r2SCAN predicts that Ir5Si (Cmmm) (on the lattice of Co5Si) (remark: without LO-TO splitting) has a highest-frequency Γ mode without LO–TO splitting of 471 cm-1.
HSE06 predicts that KLiHgF6 (P312) (remark: without LO-TO splitting) has a highest-frequency Γ mode without LO–TO splitting of 466 cm-1.
r2SCAN predicts that In4NAs3 (Amm2) (-2.25% biaxial strain in the (001) plane) (remark: without LO-TO splitting) has a highest-frequency Γ mode without LO–TO splitting of 442 cm-1.
r2SCAN predicts that ZnTe (P6₄22) (+2.25% [0001]/[1-100] shear strain) (remark: without LO-TO splitting) has a highest-frequency Γ mode without LO–TO splitting of 194 cm-1. In experiments on unstrained ZnTe (F-43m), the highest zone-centre phonon is 176.8 cm⁻¹ (inelastic neutron scattering at room temperature).
PET-MAD-S 1.6 (machine-learned potential) gives CaZnSi₂N₄ (I-4) (remark: without LO-TO splitting) a highest-frequency Γ mode without LO–TO splitting of 911 cm-1.
PBEsol+D3 gives Al2TeSe (R3m) (remark: without LO-TO splitting) a highest-frequency Γ mode without LO–TO splitting of 459 cm-1.
PBEsol+D3(BJ) predicts that MgCd2S2Se (Imm2) (at 3 GPa) (remark: without LO-TO splitting) has a highest-frequency Γ mode without LO–TO splitting of 385 cm-1.
MEAM (force field) predicts that CoNi5 (P4/mmm) (+1.6% uniaxial strain along [110]) (remark: without LO-TO splitting) has a highest-frequency Γ mode without LO–TO splitting of 318 cm-1.
PET-MAD-S 1.6 (machine-learned potential) predicts that TiZn₅ (Cmmm) (lattice parameters set to HfZn₅ values) (remark: without LO-TO splitting) has a highest-frequency Γ mode without LO–TO splitting of 245 cm-1.
rVV10 gives HfPt2S2Se4 (C2/m) (remark: without LO-TO splitting) a highest-frequency Γ mode without LO–TO splitting of 304 cm-1.
PBEsol gives InVO₄-III (+1.5% biaxial strain parallel to (100), zero out-of-plane strain) (remark: without LO-TO splitting) a highest-frequency Γ mode without LO–TO splitting of 924 cm-1. Experiment gives unstrained InVO4 (Cmcm) a highest zone-centre phonon of 918 cm⁻¹ (Raman).
HSE06 predicts that L12 Ni3Co (Pm-3m) (+0.8% biaxial strain in the (001) plane) (remark: doubtful: the cells may be in different spin or electronic states, so their differences needn't come from the stated change; without LO-TO splitting) has a highest-frequency Γ mode without LO–TO splitting of 300 cm-1.
r2SCAN predicts that Pt₂Ni₂CuRu₃ (Fmmm) (biaxial ε_∥ = -1%, (001) plane) (remark: without LO-TO splitting) has a highest-frequency Γ mode without LO–TO splitting of 269 cm-1.
SevenNet-0 (machine-learned potential) gives Mg₂CdAu₃Zn₂ (Immm) (remark: without LO-TO splitting) a highest-frequency Γ mode without LO–TO splitting of 193 cm-1.
PBEsol predicts that GaInAsSb (P3m1) (remark: without LO-TO splitting) has a highest-frequency Γ mode without LO–TO splitting of 250 cm-1.
PET-MAD-S 1.6 (machine-learned potential) gives HfSn₃S₆Se₂ (R-3m) (remark: without LO-TO splitting) a highest-frequency Γ mode without LO–TO splitting of 331 cm-1.
PBEsol gives Cs₃TaO₂S₂ (Imm2) (lattice parameters set to Cs₃VO₂S₂ values) (remark: without LO-TO splitting) a highest-frequency Γ mode without LO–TO splitting of 836 cm-1.
PET-OMat-S+D3(BJ) (machine-learned potential) predicts that B1 GaN (biaxial ε_∥ = -1%, (111) plane) (remark: without LO-TO splitting) has a highest-frequency Γ mode without LO–TO splitting of 256 cm-1. In experiments on unstrained GaN (F-43m), the highest zone-centre phonon is 552 cm⁻¹.
WC predicts that wurtzite BP (P63mc) (+2.25% biaxial strain in the (11-20) plane) (remark: without LO-TO splitting) has a highest-frequency Γ mode without LO–TO splitting of 801 cm-1. In the lab, unstrained BP (zinc blende, F-43m) shows a highest zone-centre phonon of 794 cm⁻¹ (300 K, Raman scattering).
PET-MAD-S 1.6 (machine-learned potential) gives Y₂AuPd (Fm-3m) (remark: without LO-TO splitting) a highest-frequency Γ mode without LO–TO splitting of 164 cm-1.
PBEsol gives NbHf₂SiC₄ (P3m1) (remark: without LO-TO splitting) a highest-frequency Γ mode without LO–TO splitting of 727 cm-1.
MACE-MPA-0 (machine-learned potential) gives CaGeN (P4/nmm) (+2% [001] uniaxial strain) (remark: without LO-TO splitting) a highest-frequency Γ mode without LO–TO splitting of 716 cm-1.
r2SCAN predicts that ordered BaGa₀.₅Al₀.₅ (R3m) (+4.5% biaxial strain parallel to (0001), zero out-of-plane strain) (remark: without LO-TO splitting) has a highest-frequency Γ mode without LO–TO splitting of 251 cm-1.
PET-OMat-S (machine-learned potential) gives LiZrPtGa (F-43m) (remark: without LO-TO splitting) a highest-frequency Γ mode without LO–TO splitting of 374 cm-1.
PBEsol gives Ga₅AlP₃As₃ (P3m1) (remark: without LO-TO splitting) a highest-frequency Γ mode without LO–TO splitting of 440 cm-1.
PBEsol gives ZrCrAu₈ (P4/m) (lattice parameters set to ZrTiAu₈ values) (remark: without LO-TO splitting) a highest-frequency Γ mode without LO–TO splitting of 186 cm-1.
PBEsol predicts that ordered Hf₀.₇₅Ti₀.₂₅O₂ (C2/m) (biaxial ε_∥ = -2.4%, (001) plane) (remark: without LO-TO splitting) has a highest-frequency Γ mode without LO–TO splitting of 805 cm-1.
PBEsol predicts that ScNb₂Mn₃ (P4/mmm) (8 GPa) (remark: without LO-TO splitting) has a highest-frequency Γ mode without LO–TO splitting of 297 cm-1.
SevenNet-l3i5 (machine-learned potential) predicts that K₂SrPb₂Se₄ (C2/m) (remark: without LO-TO splitting) has a highest-frequency Γ mode without LO–TO splitting of 173 cm-1.
LDA gives OsO₄ (I-42m) (2 GPa) (remark: without LO-TO splitting) a highest-frequency Γ mode without LO–TO splitting of 1016 cm-1.
MACE-MPA-0 (machine-learned potential) predicts that Pd₇Ag (Fm-3m) (remark: without LO-TO splitting) has a highest-frequency Γ mode without LO–TO splitting of 198 cm-1.
r2SCAN gives In₄Al₂NP₅ (Pm) (remark: without LO-TO splitting) a highest-frequency Γ mode without LO–TO splitting of 500 cm-1.